At the WC level, Au2InMn in Pmmm shows a density of states within about 0.4 eV of the Fermi level of 0.507 states/eV per atom and a largest spin moment on one atom of 3.655 μB.
According to HLE16, O8RhSSe in Cm has a computed band gap of 0.00 eV.
At the vdW-DF-cx level, CsSnBiBr6 in P312 shows a volume of 42.7 Å³/atom.
At the LDA level, Mo4Ni in Fmmm (remark: doubtful: it includes the strain energy of another functional's geometry) shows an energy of formation of 0.05 eV/atom.
At the r²SCAN level, Br2Cl4CsPtRb in I-4m2 (remark: doubtful) shows a hole mass (harmonic mean over directions) of 1.558 m_e.
At the PBEsol+SOC level, Co2Mg in Fd-3m (UUDD spin arrangement) shows a net moment of 0.00 μB/atom.
At the MACE-MPA-0 (machine-learned potential) level, CdO6Ta2 in P4_2/mnm shows a bulk modulus of 180 GPa.
According to r²SCAN, BeCd5Se4Te2 in P3m1 has an elastic constant C11 of 46.25 GPa, an elastic constant C12 of 55.38 GPa, an elastic constant C13 of 36.03 GPa, an elastic constant C33 of 94.58 GPa and an elastic constant C44 of 11.76 GPa.
At the r²SCAN level, Y3Pt2Hg3 in P-62m shows a density of states within about 0.2 eV of the Fermi level of 0.584 states/eV per atom.
At the PET-OMat-S+D3(BJ) (machine-learned potential) level, LaAlPAs in Cm shows a volume of 25.2 Å³/atom.
At the PBEsol level, wurtzite AlSb in P63mc (remark: without LO-TO splitting) shows a top optical phonon of 319 cm-1. When AlSb (F-43m) is measured, the highest zone-centre phonon is 319 cm⁻¹ (infrared reststrahlen reflectivity).
According to r²SCAN+rVV10, C10H2F2O2S2 in C2/c has a mean electron mass of 4.40 m_e.